Simulation summary

At the HSE06@PBE level, the Al2GaPAs2 (010) surface [Imm2] (18.0-Å-thick slab) shows an ionisation energy of 5.7 eV. According to PET-OMAD-S+D3(BJ) (machine-learned potential), a sheet of BiSbSTe2 [R3m] (1 layer) has a cleavage energy Ecl of 0.7 J/m². At the GFN1-xTB (tight binding) level, R8 Ge [R-3] shows an atomic volume of 22 A^3/atom. In experiments on Ge (Fd-3m), the volume is 22.64 Å³/atom (298 K, diffraction). At the DFT-HSE06 level, YLaO3 [P-3m1] shows a calculated direct band gap of 5.245 eV. At the DFT-PBE level, Zr2CaBaO6 [Fm-3m] shows a Debye temperature derived from elastic moduli of 560.1 K. At the DFT (LDA) level, germanium incorporated on the silicon sublattice in BeZrSi [P63/mmc] (site fraction 1/8) (remark: doubtful: it includes the strain energy of another functional's geometry) shows a substitution energy E_sub of 0.2 eV. According to DFT-PBE, a neutral nitrogen vacancy (site 2 of 2) in Nb2CN [P-3m1] (48-atom supercell, referenced to the pure elements) (remark: doubtful: it includes the strain energy of another functional's geometry) has a ΔEf of 2.7 eV. According to vdW-DF, chlorine incorporated on the carbon sublattice (next to 1 Nb and 5 Ta) in NbTa3C4 [Cmmm] (site fraction 1/16) has a density of electronic states g(E) within roughly 0.4 eV on either side of the Fermi level of 0.355 states/eV per atom. According to PBE+D3(BJ), SnTiS2Se2 [Cm] has an atomic volume of 22 A^3/atom. At the DFT-PBEsol level, the AlGa2PAs2 (11-20) surface [P3m1] (5.9-Å-thick slab) shows an ionisation energy of 5.3 eV. According to SevenNet-0 (machine-learned potential), Mn6Ni16P7 [Fm-3m] has a ΔEf of -0.4 eV per atom. At the DFT-r2SCAN level, the orthorhombic KCNS (010) surface (9.9-Å-thick slab) shows an E_surf of 0.2 J/m². According to rev-vdW-DF2, a neutral aluminum vacancy (site 3 of 3) in Al5Cu [Cmmm] (36-atom simulation cell) has a density of electronic states g(E) within roughly 0.4 eV on either side of the Fermi level of 0.398 states/eV per atom. At the DFT-PBEsol level, a neutral arsenic vacancy in Pd2SrAs2 [I4/mmm] (25-atom simulation cell) shows a density of electronic states g(E) within roughly 0.4 eV on either side of the Fermi level of 0.457 states/eV per atom. At the DFT (LDA) level, neutral antisite aluminum on the gallium sublattice (site 2 of 2) in AlGaInAs3 [P1] (24-atom supercell, referenced to the pure elements) (remark: doubtful: it includes the strain energy of another functional's geometry) shows a ΔEf of -0.4 eV. At the DFT (LDA) level, the NiCdO2 (11-20) surface [P3m1] (6.5-Å-thick slab) (remark: doubtful) shows a spin polarization near the Fermi level of -53.46 %. At the SCAN level, KO3Br [R3m] shows a calculated direct band gap of 4.241 eV. At the DFT-PBEsol level, gold incorporated on the cadmium sublattice in Cd2SrPAs [P4mm] (site fraction 1/12) shows a substitution energy E_sub of 0.5 eV. At the DFT-PBEsol level, the zincblende GaN (110) surface [F-43m] (4.8-Å-thick slab) shows a mean NN distance of 1.872 Å, a z_max − z_min of the slab's atomic positions of 3.274 Å and a shortest nearest-neighbor distance of 1.842 Å. At the DFT (LDA) level, B2Nb2S7O [Cm] (remark: doubtful: it includes the strain energy of another functional's geometry) shows a ΔEf of -0.9 eV per atom. According to DFT-PBE, MnKCsH6 [F-43m] has a highest spin moment of any atom of 2.335 μB. According to DFT-PBEsol, a neutral aluminum vacancy (next to 4 Sb) in Al3In3AsSb5 [Pm] (24-atom supercell, referenced to the pure elements) has a ΔEf of 2.0 eV. According to TPSS, the rocksalt MgTe (001) surface (14.9-Å-thick slab) (remark: doubtful: it includes the strain energy of another functional's geometry) has an E_surf of 0.3 J/m². According to DFT-PBEsol, SnSiO4 [I41md] has a lattice constant a of 6.381 Å, a cell length c of 5.917 Å, a crystallographic density Dx of 5.812 g/cm^3, a mean NN distance of 1.813 Å and a mean interatomic distance between tin and its 6 nearest neighbouring atoms of 2.034 Å.